First-principles data

PbLi$_{2}$GeSe$_{4}$ in I-42m, no. 121, neutral Se-on-Pb antisite defect, 32-atom cell, μ$_{i}$ = μ$_{i}$(pure element)
functional: r2SCAN meta-GGA
remark: doubtful: it includes the strain energy of another functional's geometry
formation enthalpy: 2.32 eV

rhombohedral β-CuCNS
functional: HSE06 hybrid DFT
theoretical largest eigenvalue gap in the neighborhood of the Fermi level: 3.545 eV
theoretical highest occupied to lowest unoccupied eigenvalue gap: 3.545 eV
experiment: band gap = 3.6 eV (beta, hexagonal (rhombohedral), powder, UV-visible absorption)

UGeTe(100) surface in I4/mmm, no. 139, d$_{slab}$ = 4.1 Å
functional: DFT (PBEsol)
near-Fermi-level density of states (DOS, window half-width ≈ 0.2 eV): 2.589 states/eV per atom
spin polarization near E$_{F}$: 80.15 %
largest atomic spin magnetic moment: 1.915 Bohr magnetons

Ga$_{2}$Rh$_{2}$Sr(100) surface in I4/mmm, no. 139, d$_{slab}$ = 6.5 Å
functional: HISS+SOC
remark: doubtful: it includes the strain energy of another functional's geometry
surface energy per unit area: 1.43 J/m2